rubidium osmium oxide (Rb2Os2O9) (space group P-1) was studied in HSE, where its calculated electronic band gap equals 2.72 eV. When LiInS2 (orthorhombic wurtzite-type (beta-NaFeO2 type), Pna21) is measured, the band gap is 3.72 eV (single crystal, 80 K, optical absorption edge). Within r2SCAN+rVV10, lithium indium sulfide (LiInS2) (space group R-3m) is found to have a calculated electronic band gap of 2.12 eV. Within G0W0 with spin-orbit coupling, Zn2BeTe3 (space group Imm2) is found to have a calculated electronic band gap of 2.86 eV. Within HSE, CaZn7Co15GaS32 (space group R3m) is found to have a calculated electronic band gap of 1.39 eV. Within HSE, ZnMo6S14Cl10 (space group R3m) is found to have a calculated electronic band gap of 3.00 eV. Within HSE, Ga5(As4O13)(AsO4)3 (space group P3) is found to have a calculated electronic band gap of 4.47 eV. Within HSE, strontium cadmium arsenide (SrCd2As2) (space group P-3m1) is found to have a calculated electronic band gap of 0.93 eV. Measurements on Ti2O3 (R-3c) find a band gap of 0.2 eV (corundum, optical conductivity). Within HSEsol, corundum-type Ti2O3 (space group R-3c) is found to have a calculated electronic band gap of 1.38 eV. Within r2SCAN+rVV10, PtCu2Zn intermetallic (space group P4/mmm) is found to have a calculated electronic band gap of 0.00 eV. sodium lanthanum niobium oxide (Na2LaNbO5) (space group P4/nmm) was studied in HSE, where its calculated electronic band gap equals 4.61 eV. Within r2SCAN+rVV10, silver zinc gallium telluride (AgZnGaTe3) (space group C222_1) is found to have a calculated electronic band gap of 0.98 eV. NbSe2Br2 (space group C2/m) was studied in r2SCAN+D4, where its calculated electronic band gap equals 1.14 eV.